Cd3Te2Se [Cc], (010) surface / r2SCAN+rVV10 / surface energy γ: 0.4 J/m2
BaV$_{3}$O$_{8}$ [P2$_{1}$/m], temperature: 300 / Boltzmann equation in PET-OMat, on a structure that the potential relaxed and DFT didn't / average phonon broadening relative to mode frequency at 300 K from the BTE with a machine-learning force field: 8.83 %
BaIn$_{2}$Te$_{4}$ [Cccm] / HSE06 / HSE06 Fermi surface complexity factor for electrons: 0.9 / minimum eigenvalue of the electron effective mass tensor at the HSE06 level: 0.27 m_0 / HSE06 electron effective mass along the heaviest direction: 0.34 m_0 / HSE06 minimum direct CB1–CB2 splitting near the CBM: 0.80 eV / assured electron complexity factor (HSE06): 0.9 / assured DOS mass m$_{d}$* for electrons from HSE06: 0.30 m_0
Mg4ZnO5 [I4/m] / HSE06 / computed E$_{g}$: 5.2 eV
AgZn2GaS4 [I-42m] / r2SCAN / r2SCAN-calculated ε$_{inf}$: 5.85
Mn$_{2}$Pd$_{5}$Cu [Cmmm], gap: HSE06 / r2SCAN, with independent particles / thickness for OD 3 at 193 nm: 68 nm / index of refraction of the film at 193 nm: 1.05 / thin-film extinction coefficient (k) at λ = 193 nm: 1.66
2H-moly disulfide [P6$_{3}$/mmc] / r2SCAN+rVV10 / LTC in the direction of easiest heat flow at 300 K from the phonon Boltzmann equation at the r2SCAN level: 99.57 W/m-K
Sc2TiGeN2 [P63/mmc] / r2SCAN / heat of formation: -1.6 eV atom⁻¹
silicon(IV) selenide [Fdd2] / HSE06+D3 / net spin moment: 0.0 μ_B/atom
Li$_{2}$ZnSi [P6$_{3}$/mmc] / r2SCAN / elastic shear modulus: 46 GPa / elastic modulus (E): 105 GPa
AuCd-type MoPt / r2SCAN / theoretical density: 15.98 g/cm³ / decomposition energy (negative if stable): -58 meV atom⁻¹ / cohesive energy: 6.00 eV atom⁻¹ / density of states at the Fermi level: 0.69 per eV per atom; vs expt.: MoPt (phase not stated): density = 15.7 g/cm³ (approximate)
Zr2TiO6 [Pbcn] / r2SCAN / theoretical density: 5.51 g/cm³ / decomposition energy (negative if stable): 15 meV atom⁻¹ / cohesive energy: 7.25 eV atom⁻¹
AgCdGaTe$_{3}$ [I$\bar{4}$2d] / r2SCAN+rVV10 / bulk modulus B: 47 GPa
Be$_{2}$SnSiP$_{4}$ [I$\bar{4}$], temperature: 300, mass of: Sn, mass: 28.1 / Boltzmann equation in r2SCAN, with Sn's mass set to 28.1 / average lattice thermal conductivity at 300 K (BTE, r2SCAN) with the atomic mass of one element changed: 72.75 W/m-K / phonon thermal conductivity κ$_{ph}$ in the highest-κ direction at 300 K, from the Boltzmann equation with r2SCAN and a modified mass for one element: 75.73 W/m-K / lowest directional κ$_{L}$ at 300 K (r2SCAN, phonon BTE, mass of one element altered): 66.81 W/m-K / κ$_{L}$,max/κ$_{L}$,min at 300 K (r²SCAN, BTE, mass of one element modified): 1.13 / direction-averaged κ$_{L}$ at 300 K without isotope scattering (r2SCAN phonon BTE, modified atomic mass for one element): 74.33 W/m-K / mean relative phonon linewidth at 300 K (BTE, r2SCAN, one element's mass changed): 0.30 %
YZr3N4 [Pm-3m] / r2SCAN / line resistivity at 8 nm linewidth and 300 K (square cross-section, r2SCAN with any spin-orbit coupling correction): 24.9 μΩ cm / r2SCAN Drude scattering time τ of electrons at 300 K, including any SOC correction: 5.3 fs / Ziman resistivity ρ$_{e}$-ph at T = 77 K: 1.59 μΩ cm / r2SCAN plasma energy including any spin-orbit correction: 7.42 eV / r2SCAN phonon-limited temperature coefficient of resistivity α at 300 K with any correction for spin-orbit coupling: 0.423 % per K / ratio of worst-direction to best-direction resistivity in r2SCAN, after any SOC correction: 1.00
changchengite (BiIrS) / r2SCAN / theoretical density: 12.15 g/cm³ / decomposition energy (negative if stable): -29 meV atom⁻¹ / cohesive energy: 4.44 eV atom⁻¹; vs expt.: density = 12.41 g/cm³ (pyrite type, 298 K, ordered, X-ray density)
Ga$_{2}$AlN$_{3}$ [Cmc2$_{1}$] / an optimally tuned hybrid with spin-orbit coupling / computed E$_{g}$: 4.7 eV; vs expt.: Ga2AlN3 (alloy, P63mc): band gap = 4.09 eV (film, photoluminescence peak)
BaCaAg [P2$_{1}$/c] / r2SCAN / reflectivity difference ΔR between polarisations at λ = 633 nm: 10 points / avg. imaginary dielectric constant from band-to-band transitions (800–2500 nm): 33.3 / mean absorption cross section per unit volume of a small sphere in water at wavelengths from 700 to 1350 nm: 6.5 μm² per μm³ / mean absorption cross section per unit volume of a small sphere in water at wavelengths from 400 to 700 nm: 54.2 μm² per μm³
Cu2GaAlS4 [I-4] / r2SCAN+rVV10 / LTC in the direction of easiest heat flow at 300 K from the phonon Boltzmann equation at the r2SCAN level: 9.23 W/m-K
BiScS$_{3}$ [R3c] / strained cells' stresses (r2SCAN+rVV10) / longitudinal elastic constant c$_{l}$ (input to AMSET): 104 GPa
octalithium plumbate [R$\bar{3}$] / r2SCAN / elastic shear modulus: 56 GPa / elastic modulus (E): 139 GPa
AgAl$_{3}$As$_{2}$Se$_{2}$ [P$\bar{4}$m2] / TASK / computed offset of the lowest direct gap above the band gap from the TASK meta-GGA: 0.03 eV
lithium indium double molybdate [C2/c] / r2SCAN / r2SCAN-calculated ε$_{inf}$: 4.61
X1-lanthanum monosilicate / HSE06 / net spin moment: 0.0 μ_B/atom